Calculated properties

revPBE predicts that an ultrathin sheet of orthorhombic germanium monosulfide (1L) has an ionisation energy of 4.82 eV. Experimentally, GeS (orthorhombic (GeS-type, Pnma)) has an ionisation energy of 5.7 eV (photoemission). LDA predicts that KAlTe2(1 0 1) (space group #140) (10.7 Å thick film) has an electron affinity χ of 3.13 eV. MACE-MPA-0 (machine-learned potential) gives tetratantalum hafnium pentacarbide (space group #166) an incompressibility of 365 GPa. PET-OMat-S+D3(BJ) (machine-learned potential) predicts that ordered Sn0.5Ge0.5Sb2Te4 (space group #8) has a formation energy of -0.15 eV per atom. PBEsol predicts that an ultrathin sheet of HfVS4 (space group #10) (1L) has a net spin moment of 0.17 μ_B/atom. PBEsol gives ZrTiN2 (space group C2/m) a mean atomic volume of 10.6 Å^3/atom. optB88-vdW gives a (11-20) slab of KO3Br (~12 Å thick, outermost O replaced by Se) an ionisation energy of 6.04 eV. LDA predicts that sphalerite zinc selenide(1 1 0) (8.0 Å thick film) has a calculated band gap of 1.76 eV. Measurements on bulk ZnSe (zincblende, F-43m) find a band gap of 2.7 eV (298 K).